How well do first-principles methods describe C14H18Cl2N2Pd (P-1)?

Volume
- calculated, r2SCAN+rVV10: 9.66 Å³/atom
- lab: 10.51 Å³/atom (293 K, diffraction)
- lab: 10.57 Å³/atom (296 K, diffraction)